Calculated properties

Crystal & Symmetry & Case & Theory & Average volume per atom [Å³/atom] & expt. \\
\hline
AlTaO$_{4}$ (aluminum tantalate) & #115 & - & SevenNet-0 (machine-learned potential) & 10.0 & AlTaO4 (C2/m): volume 11.73 Å³/atom (diffraction) \\
GeSi5 & Pmma & -2.4% uniaxial strain along [010] & Tersoff (force field) & 20.2 & - \\